DFT results

Crystal & Symmetry & System & measured & Functional & Remark & Result \\
\hline
O8SnTi3 & P2, no. 3 & +0.75% [100] uniaxial strain & - & DFT (PBEsol) & - & electron effective mass 1.52 m_e \\
Ti2V4Pd3 & Fmm2 & +3% shear strain between [010] and [001] & - & vdW-DF2 & - & density of states N(E) averaged over approximately E_F ± 0.2 eV 1.554 states/eV per atom; elastic strain energy 3.034 meV atom⁻¹; shear stress τ 2.007 GPa \\
Fe6SiSn & P4/mmm, no. 123 & spin-polarized, FM & - & r²SCAN-L & - & average volume per atom 12 Å³/atom \\
In3Al2PSb4 & C2 & -3% biaxial strain in the (001) plane & - & r²SCAN50 & - & calculated band gap 3.1 eV \\
CuO3Sr2 & Immm, no. 71 & (100) in-plane biaxial strain of -1.5% & unstrained CuO3Sr2 (Immm): volume 14.54 Å³/atom (diffraction) & DFT (PBEsol) & - & average volume per atom 14 Å³/atom \\
BiCuSn2 & P21/m, no. 11 & - & - & DFT (PBEsol) & - & E_f 0.1 eV/atom \\
alpha-C3Mg2 & - & (001) in-plane biaxial strain of +2% & - & HSE06+BSE & - & binding energy of the lowest zero-momentum exciton 0.629 eV \\
ISe2 & C2/m, no. 12 & - & - & PET-OMat-S+D3(BJ) (machine-learned potential) & - & G_H 9.46 GPa; E_Hill 24.33 GPa; Poisson's ratio from the Hill-averaged bulk and shear moduli 0.286 \\
F6MgZn2 & P-31m, no. 162 & - & - & CHGNet 0.3.0 (machine-learned potential) & - & G_H 34.39 GPa; E_Hill 91.74 GPa; single-crystal elastic constant C11 141.6 GPa; single-crystal elastic constant C12 82.06 GPa; single-crystal elastic constant C13 70.64 GPa; single-crystal elastic constant C33 110.5 GPa \\
CSiTa3 & Cmcm, no. 63 & - & - & hybrid DFT (HSE06) & - & density of states N(E) averaged over approximately E_F ± 0.2 eV 0.326 states/eV per atom \\
BeCd3Se6Zn2 & P3m1, no. 156 & - & - & hybrid DFT (HSE06) & - & calculated band gap 1.8 eV \\
Se8Sn3Zr & P-3m1, no. 164 & - & - & r²SCAN+rVV10 & doubtful: it includes the strain energy of another functional's geometry & E_f -0.7 eV/atom \\
CGa2S & I-42d, no. 122 & constrained to the Al2CS lattice & - & hybrid DFT (HSE06) & - & calculated lowest direct bandgap 2.473 eV; directionally averaged hole effective mass (harmonic mean) 0.357 m_e \\
AlBa2Ir & R3m, no. 160 & - & - & DFT (r2SCAN) & - & Debye temperature (elastic) 96.36 K \\
HgTa3 & Pm-3n, no. 223 & - & - & DFT (PBEsol) & - & lowest zone-center optical phonon frequency (negative if imaginary) 63.26 cm⁻¹ \\
InGaAl2BAs5 & Cm & - & - & hybrid DFT (HSE06) & - & mass density 4.766 g/cm3; ⟨d_NN⟩ 2.327 Å; lattice parameter a 20.62 Å; cell parameter along the b axis 3.917 Å; unit cell dimension c 5.586 Å; lattice angle β of the conventional cell 105.5 degrees \\
CoNi2Pd2 & I4/mmm, no. 139 & - & - & MACE-MPA-0 (machine-learned potential) & without LO-TO splitting & ω_max(Γ) 240 cm⁻¹ \\
LiO2Sb & P4/nmm, no. 129 & - & - & DD-PBE0 & - & calculated lowest direct bandgap 1.406 eV \\
Br4Cs2Mn & I4/mmm, no. 139 & - & - & DFT (PBEsol) & not the ground state & directionally averaged hole effective mass (harmonic mean) 0.480 m_e; G_H 7.29 GPa; E_Hill 19.24 GPa; single-crystal elastic constant C11 33.68 GPa; single-crystal elastic constant C12 9.15 GPa; single-crystal elastic constant C13 10.44 GPa \\
Hg3ZnSTe3 & R3m & +5.4% shear strain between [11-20] and [0001] & - & DFT (PBEsol) & - & elastic strain energy 2.809 meV atom⁻¹; shear stress τ 0.569 GPa \\
GeSi5 & P3m1 & +1.2% uniaxial strain along [11-20] & - & DFT (PBEsol) & doubtful: the gap is so narrow that the bands may be crossed or inverted & calculated lowest direct bandgap 0.579 eV \\
alpha-O2Pb & - & -1.6% [001] uniaxial strain & unstrained O2Pb (Pbcn): volume 13.49 Å³/atom (diffraction) & DFT (r2SCAN) & - & average volume per atom 14 Å³/atom \\
LaOs2Zn2C & P4/mmm & - & - & PET-OMat-S (machine-learned potential) & - & single-crystal elastic constant C44 74.38 GPa; Poisson's ratio from the Hill-averaged bulk and shear moduli 0.260; polycrystalline longitudinal sound velocity 4.975 km s⁻¹; polycrystalline shear wave velocity 2.832 km s⁻¹; Debye temperature (elastic) 370.1 K \\
AgAlY & C2/m, no. 12 & - & - & DFT (r2SCAN) & - & average volume per atom 22 Å³/atom \\
PtRh2Sc3 & P4/mmm, no. 123 & - & - & r²SCAN+SOC & doubtful: the k-mesh, or the interpolation on it, may be too coarse & density of states N(E) averaged over approximately E_F ± 0.2 eV 0.426 states/eV per atom \\
FeCo2Sn & P4/mmm & -0.8% biaxial strain in the (001) plane & - & DFT (r2SCAN) & - & average volume per atom 13 Å³/atom \\
IrMo2NiSi2 & F-43m, no. 216 & under 8 GPa pressure & - & DFT (r2SCAN) & - & density of states N(E) averaged over approximately E_F ± 0.4 eV 0.873 states/eV per atom \\
InLa6Se8 & Fm-3m, no. 225 & - & - & hybrid DFT (HSE06) & - & bulk modulus B 61 GPa \\
BiNbO4 & C2/c & - & BiNbO4 (P-1): volume 13.55 Å³/atom (diffraction) & SevenNet-0+D3(BJ) (machine-learned potential) & - & average volume per atom 13 Å³/atom \\
Ca5Cd4Sn & P4/mmm & on the lattice of Ca5In4Sn & - & DFT (PBEsol) & - & density of states N(E) averaged over approximately E_F ± 0.2 eV 0.640 states/eV per atom \\
Cs2AgAuCl6 & I4/mmm & - & - & DFT (PBEsol) & - & directionally averaged hole effective mass (harmonic mean) 0.324 m_e \\
F6S & Im-3m, no. 229 & under 6 GPa pressure & F6S (C2/m) at ambient pressure: volume 12.64 Å³/atom (diffraction) & rev-vdW-DF2 & - & average volume per atom 11 Å³/atom \\